## ZrHf₂Se₆ (C2/m)
vdW-DF-C09 results
calculated energy gap: 0.22 eV

## tetradymite-type Sb₂SeTe₂, 2D slab, 2-layer stack
HSE06+D3(BJ) results
calculated energy gap: 0.60 eV
expt.: bulk Sb2SeTe2 (R-3m): band gap = 0.34 eV (296 K, optical transmission)

## Cr₂MoNbN₂ (P4mm)
DFT (PBEsol) results
calculated energy gap: 0.00 eV

## 3R-gallium selenide, 2D slab, 3-layer stack
GLLB-SC results
calculated energy gap: 2.32 eV
expt.: GaSe (R3m): band gap = 3.0 eV (film, doped, 2 layers, 77 K, Scanning tunnelling spectroscopy)

## InAlS3 (R-3), (10-10) surface, 7.3 Å film
HSE06@PBE results
calculated energy gap: 2.42 eV

## ordered W₀.₅Mo₀.₅O₃ (Pm), 2D slab, 1L
r2SCAN+rVV10 results
calculated energy gap: 1.45 eV

## InSb (indium antimonide), (110) surface plane, 7.0 Å thick
DFT (PBE) results
calculated energy gap: 0.33 eV
expt.: bulk InSb (ZnS type, F-43m): band gap = 0.17 eV (298 K)

## (100) ordered Zr₀.₅Ti₀.₅O₂ surface (Pmma), 7.8 Å thick
hybrid DFT (HSE06) results
calculated energy gap: 3.95 eV
expt.: bulk Zr0.5Ti0.5O2 (alloy, Pbcn): band gap = 3.65 eV (diffuse reflectance at room temperature)

## (0001) trigonal tellurium surface (P3₁21), 9.9 Å thick
SCAN results
calculated energy gap: 0.00 eV
expt.: bulk Te (P3121): band gap = 0.33 eV (bulk)

## (111) antifluorite magnesium plumbide surface, 15.9 Å thick
PW91 results
calculated energy gap: 0.00 eV

## Sb₂SeSTe (Pm)
HSE06@PBE results
calculated energy gap: 0.53 eV

## MgNa₄Te₂BrCl (I4mm)
PBE+D3(BJ) results
calculated energy gap: 0.58 eV

## WSeTe (P6₃mc), 2D slab, 2-layer stack
HSE03 results
remark: doubtful: the step to a band edge, which was taken from another method's bands, may not hold here
calculated energy gap: 0.99 eV

## TiHfTaNbO8 (P-1)
PBEsol+U results
calculated energy gap: 0.00 eV

## (112̄0) SnBeAs₂ surface (R3m), 7.9 Å thick
DFT (LDA) results
calculated energy gap: 0.26 eV

## Al2GaAs3 (Imm2), (010) surface, 12.2 Å film
RPBE results
calculated energy gap: 1.11 eV